Calculated properties

We ran MS1 on orthorhombic YPt2Ag3 (space group Imm2) and found that its near-Fermi-level density of states (DOS, window half-width ≈ 0.2 eV) is 0.281 states/eV per atom.

We ran PBEsol on tetragonal InGa2P3 (space group I-4m2) and found that its cell volume per atom is 21.8 Å^3/atom.

When tetragonal Si3Ge2Sn (space group I-4m2) is calculated with OFR2 (remark: doubtful: the gap is so narrow that the bands may be inverted), the hole effective mass (harmonic mean over directions) is 0.142 m_e.

When wurtzite BP is calculated with GFN1-xTB (tight binding), the relative energy vs. the sphalerite-type polymorph is 18.72 meV atom⁻¹.

We ran PBEsol on cubic Zn6SnO8 (space group Fm-3m) (remark: without LO-TO splitting) and found that its highest optical phonon frequency at Γ is 578 cm⁻¹.

When RuIr (space group P4/nmm) is calculated with PBEsol, the near-Fermi-level density of states (DOS, window half-width ≈ 0.2 eV) is 0.870 states/eV per atom, the Fermi velocity averaged over the Fermi surface is 6.500 10⁵ m/s, the direction-averaged ωp is 9.566 eV, the basal-plane Drude plasma energy ħω_p is 9.841 eV, the free-carrier plasma energy in the c direction is 8.993 eV and the ρ × λ (directional average) is 4.183 10⁻¹⁶ Ω m².

We ran HSE06 on tetragonal Ta2Ru (space group P4/mmm) (remark: without LO-TO splitting) and found that its highest optical phonon frequency at Γ is 211 cm⁻¹.

When tetragonal RbTl2NbSe4 (space group I-42m) (P = 3 GPa) is calculated with r2SCAN (remark: without LO-TO splitting), the highest optical phonon frequency at Γ is 319 cm⁻¹.

When Sc2InAl2N5 (space group R3m) is calculated with SOGGA, the hole effective mass (harmonic mean over directions) is 0.614 m_e.

We ran PBEsol on monoclinic NaAuO2 (space group C2/m) (remark: without LO-TO splitting) and found that its highest optical phonon frequency at Γ is 580 cm⁻¹.

When tetragonal ordered CaSe0.8Te0.2 (space group I4/m) (under biaxial strain of -3% in the (001) plane) is calculated with r2SCAN, the strain energy is 21.15 meV atom⁻¹ and the mean in-plane stress σ∥ (positive = tensile) is -4.454 GPa.

We ran MN12-SX on wurtzite BeO (space group P63mc) (+2% biaxial strain in the (10-10) plane) and found that its calculated bandgap energy is 9.19 eV. Experimentally, unstrained BeO (P63mc) has a band gap of 10.6 eV.

We ran r2SCAN on L12 Fe3Ga (space group Pm-3m) (under biaxial strain of +1% in the (001) plane) and found that its mass density is 8.142 g/cm^3, its mean nearest-neighbor separation is 2.566 Å, its d_min(Fe–first shell) is 2.566 Å, its longest center-to-vertex distance in the Fe coordination polyhedron is 2.600 Å and its strain component in the direction normal to (001) is -1.725 %.

When tetragonal Na4OBrI (space group I4mm) is calculated with r2SCAN, the ΔHf is -1.62 eV per atom.

We ran PBEsol on LaMnSbO6 (space group P312) (-3% biaxial strain in the (10-10) plane, other dimensions held) (remark: without LO-TO splitting) and found that its highest optical phonon frequency at Γ is 713 cm⁻¹.

We ran PET-MAD-S 1.6 (machine-learned potential) on TiV2Si2C5 (space group P3m1) and found that its cell volume per atom is 11.3 Å^3/atom.

We ran PBEsol on HSE06 bands+SOC on rhombohedral ZnGeSe2 (space group R3m) (remark: doubtful) and found that its direction-averaged μe at 300 K is 76.87 cm² V⁻¹ s⁻¹, its μe,ab (300 K) is 83.70 cm² V⁻¹ s⁻¹, its electron mobility along the c axis at 300 K is 63.21 cm² V⁻¹ s⁻¹, its orientation-averaged mobility of holes at 300 K is 40.16 cm² V⁻¹ s⁻¹, its hole mobility in the ab plane at 300 K is 37.83 cm² V⁻¹ s⁻¹ and its μh (∥ c, 300 K) is 44.84 cm² V⁻¹ s⁻¹.

When orthorhombic LiTiZnGa (space group Pmmm) (same cell size and shape as MgTiZnGa) is calculated with r2SCAN+D3(BJ)-ATM, the near-Fermi-level density of states (DOS, window half-width ≈ 0.2 eV) is 0.543 states/eV per atom and the Fermi velocity averaged over the Fermi surface is 4.007 10⁵ m/s.

When stannite-type Cu2CdSnSe4 is calculated with PET-MAD-S 1.6 (machine-learned potential) (remark: without LO-TO splitting), the highest optical phonon frequency at Γ is 217 cm⁻¹.

When Lu8Si5C (space group I-4) is calculated with PET-OMat-S (machine-learned potential), the cell volume per atom is 21.5 Å^3/atom.

We ran optB88-vdW on 1T-NbTe2 (P = 0.5 GPa) (remark: without LO-TO splitting) and found that its highest optical phonon frequency at Γ is 245 cm⁻¹. Experiment gives NbTe2 (monoclinic distorted 1T, C2/m) at ambient pressure a highest zone-centre phonon of 254.1 cm⁻¹ (Raman spectroscopy).

We ran LDA on orthorhombic VRuNiAu (space group Pmmm) (same cell size and shape as VRuPtAu) and found that its near-Fermi-level density of states (DOS, window half-width ≈ 0.2 eV) is 0.940 states/eV per atom, its Fermi velocity averaged over the Fermi surface is 2.208 10⁵ m/s, its DOS spin polarization near EF is 44.93 % and its maximum local spin moment is 0.499 μB.

When B4PAs2Sb (space group Pmm2) is calculated with HSE06, the calculated bandgap energy is 1.26 eV.

We ran PBEsol+SOC on monoclinic K2H2Se (space group C2/c) and found that its ΔHf is -0.66 eV per atom.